Computed values

r2SCANh run on orthorhombic Tb4GaSbS9 (Aea2, no. 41) (remark: 4f levels left out) finished: calculated E_g^dir = 3.22 eV [experiment: band gap = 2.44 eV (orthorhombic)]
PET-OMat (a learned potential that was trained on PBE), at its own relaxed structure and not DFT's run on pyrite-type NiS2 (Pa-3, no. 205) finished: mean atomic volume = 14.8 Å^3/atom [experiment: volume = 15.24 Å³/atom (135 K, diffraction)]
DD-r2SCANH run on orthorhombic CsTmZnTe3 (Cmcm, no. 63), based on the r²SCAN-rVV10 crystal structure (remark: 4f levels left out) finished: calculated band-gap energy = 2.56 eV
r2SCAN0 run on alpha-NiS (P63/mmc, no. 194) finished: lattice constant a = 3.492 Å, unit-cell parameter c = 5.598 Å [experiment: a = 9.616 Å (hexagonal)]
hybrid DFT (HSE06) run on Cs2ZnGe3S8 (P21/c) (remark: it relaxed far from the starting structure) finished: calculated E_g^dir = 3.41 eV
r2SCANh run on tetragonal SrMg3SiN4 (I41/a, no. 88) finished: calculated band-gap energy = 3.87 eV [experiment: optical gap = 3.9 eV (tetragonal, UCr4C4-type)]
PBE+U run on pyrite-type MnTe2 (Pa-3) finished: calculated band-gap energy = 0.68 eV
revPBE+D3 run on orthorhombic Fe3Al2Si4 (Cmcm, no. 63) finished: lattice constant a = 3.609 Å, lattice constant b = 12.002 Å, unit-cell parameter c = 9.891 Å [experiment: a = 3.669, b = 12.385, c = 10.147 Å (293 K, diffraction, on the paper's own axes)]